DFT results

crystal, symmetry, system, theory, result, measured
AlPS4, I-4, +0.5% biaxial strain in the (001) plane, OFR2, calculated smallest direct gap 2.652 eV, -
YAsO3, R3m, on the lattice of InAsO3, DFT-r2SCAN, mean distance to the nearest neighbour 1.842 Å; mean distance from the Y site to its 6 nearest neighbours 2.205 Å, -
Rh, -, -, r2SCAN+SOC, density of states within about 0.2 eV of the Fermi level 1.254 states/eV per atom, -
Ba2LuO3F, "P4/nmm, #129", -, DFT-r2SCAN, calculated smallest direct gap 3.467 eV, -
SnSc2Se4, R-3m, -, rVV10, lowest optical phonon at the zone centre (negative if imaginary) 46.15 cm⁻¹, -
Cu2HgSiSe4, I-42m, -, DFT-r2SCAN, lowest optical phonon at the zone centre (negative if imaginary) 35.06 cm⁻¹; mean lattice thermal conductivity at 300 K 1.604 W/(m K); lattice thermal conductivity across the c axis at 300 K 1.780 W/(m K); mean lattice thermal conductivity at 300 K with a single isotope of each element 1.614 W/(m K), -
Ba2AuP, "Fm-3m, #225", -, WC, calculated smallest direct gap 0.802 eV, -
InB4N2As3, R3m, -, DFT-r2SCAN, calculated band gap 0.00 eV, -
Sr2InSbO6, "C2/m, #12", -, MACE-MPA-0 (machine-learned potential), shear modulus (Hill average) 61.34 GPa; Young's modulus (Hill average) 159.2 GPa; Poisson's ratio (Hill average) 0.297; longitudinal speed of sound in a polycrystal 5.924 km/s; transverse speed of sound in a polycrystal 3.180 km/s; elastic Debye temperature 439.7 K, -
VPt3, "Pm-3m, #221", uniaxial strain ε = +1% along [111], MEAM (force field), volume 14.5 Å³ per atom, unstrained VPt3 (Pm-3m): volume 14.59 Å³/atom (diffraction)
ordered Zr2.5Ti0.5Sn, "I4/mmm, #139", "[001], [110] shear strain component = +1.5%", DFT-HSE06, lowest optical phonon at the zone centre (negative if imaginary) 21.36 cm⁻¹, -
AgLiAl2Se4, I-4, -, DFT-PBEsol, static dielectric constant 8.4, -